## tetragonal Er4Sb3Se (I4/mmm)
r²SCAN+rVV10 results
E_f: -1.53 eV per atom

## orthorhombic InZr3N (Cmcm)
r²SCAN+rVV10 results
G: 81 GPa
tensile modulus: 204 GPa

## monoclinic GeSi2O6 (C2/c)
r²SCAN results
E_f: -2.54 eV per atom

## orthorhombic Sn2Al2Ba3 (Immm), (0 0 1) surface
r²SCAN results
surface energy: 0.31 J/m2

## rhombohedral dibarium nitride (R-3m)
r²SCAN+rVV10 results
cell volume per atom: 34.7 Å³ per atom
measured: volume 35.03 Å³/atom (293 K, diffraction)

## WC-type ZrSe
r²SCAN+rVV10 results
cell volume per atom: 19.9 Å³ per atom

## Be2TeSe (I-42d)
HSE results
calculated E_g: 2.95 eV

## orthorhombic MnZnGeO4 (Pnma)
HSE06 (on a learned potential's structures, which DFT didn't relax again where its forces were small, with any size correction from that potential's own relaxations, and in HSE06's lattice) results
remark: here with no correction for the supercell's size
HSE06 migration barrier of interstitial Cu along the lowest-energy path: 1.273 eV

## rhombohedral nickelic oxide (R-3c), (01-12) surface
r²SCAN results
electron work function: 5.58 eV

## Cd3ZnTe4 (P-43m), (310) surface
r²SCAN+rVV10 results
remark: perhaps lowered by a distortion
surface energy: 0.49 J/m2

## rhombohedral Ti3La4O12 (R-3), Ag in an interstitial position
the study of a defect (r²SCAN, against HSE06's band edges) results
ΔE_f of the defect at midgap under optimal growth conditions for its formation: 3.04 eV
formation energy of interstitial Ag at mid-gap, referenced to elemental Ag: 3.04 eV

## monoclinic Ti3GeO7 (P21/m)
r²SCAN results
theoretical density: 4.21 g/cc
signed distance to the hull of all other phases (positive above): 79 meV per atom
cohesive energy of the solid: 6.33 eV per atom

## Sm2V2O7 (Fd-3m)
r²SCAN+U results
theoretical density: 6.55 g/cc
signed distance to the hull of all other phases (positive above): 81 meV per atom

## monoclinic Hf3Cu2Tl2Se8 (C2/m)
HSE results
calculated E_g: 1.32 eV

## cubic ordered Nb3In0.5Al0.5 (Pm-3)
r²SCAN results
bulk modulus B_0: 163 GPa

## monoclinic FeKPO4 (P21/c)
r²SCAN+U results
net magnetization: 0.00 Bohr magnetons per atom